DFT results

α-CdSO4 was studied in r2SCAN+rVV10, where its volume per atom equals 12.0 Å3/atom. Experiment gives it a volume of 12.12 Å³/atom (diffraction).